Compound  Symmetry  Functional  Remark  Result  experiment
ZrBaN2  P4/nmm  r²SCAN+rVV10  -  atomic volume 18.1 Å^3/atom  -
HgCu2SiTe3S  Cm  r²SCAN+rVV10  -  lowest zone-center optical phonon frequency 29 cm^-1; highest Γ-point phonon frequency including LO–TO splitting 467 cm^-1; largest principal static dielectric constant 17.9  -
InAgSeS  I2_12_12_1  r²SCAN  -  volumetric mass density 5.28 g/cm3; E_hull (compound itself excluded from the hull) 2 meV per atom; atomization energy per atom 3.24 eV/atom  -
Ga4Te3  Pnnm  r²SCAN+rVV10  -  thermal-conductivity-weighted median phonon mean free path at 300 K from r2SCAN BTE calculations 31.8 nm; isotopically pure average lattice thermal conductivity at 300 K (r2SCAN, BTE) 1.11 W/m-K; four-phonon scattering fraction for heat-carrying modes at 300 K from the Boltzmann transport equation with r2SCAN 14.0 %  -
Bi2Ga2Sc5  Cmce  r²SCAN+rVV10, from the Fermi surface  -  ⟨ω_p⟩ 1.06 eV  -
SnCoU  P-62m  r²SCAN  -  volumetric mass density 11.71 g/cm3; E_hull (compound itself excluded from the hull) -3 meV per atom; atomization energy per atom 4.69 eV/atom; DOS(E_F) 0.50 per eV per atom  -
GaCd2CuTe4  I-42m  r²SCAN+rVV10  without LO-TO splitting  highest-frequency Γ mode without LO–TO splitting 195 cm^-1  -
GaMg2CuSe4  I-4  r²SCAN+rVV10  -  shear modulus 22 GPa; elastic modulus (E) 59 GPa  -
AlPtBa2  R3m  time-dependent r²SCAN  -  main EELS peak energy (TDDFT) 24.3 eV  -
antifluorite Mg2Ge  Fm-3m  r²SCAN  -  atomic volume 21.4 Å^3/atom  -
Bi3Se4  R-3m  r²SCAN+rVV10  -  formation energy from the elements -0.34 eV/atom  formation enthalpy -204.5 kJ/mol, or -0.3028 eV/atom (powder, 298 K, EMF of concentration cells)
Sc5AsTe5  C2/m  r²SCAN+rVV10  -  volumetric mass density 5.42 g/cm3; E_hull (compound itself excluded from the hull) 45 meV per atom; atomization energy per atom 4.76 eV/atom; DOS(E_F) 0.43 per eV per atom  -
Rh2Zr5  C2/c  r²SCAN  -  atomic volume 21.3 Å^3/atom  -
ZrGd2O5  Cmcm  r²SCAN  -  total magnetic moment per atom 0.00 Bohr magnetons per atom  -
ScHfN2  P4/mmm  r²SCAN  -  shear modulus 191 GPa; elastic modulus (E) 457 GPa  -
La3Ge7  Cmmm  r²SCAN  -  formation energy from the elements -0.55 eV/atom  -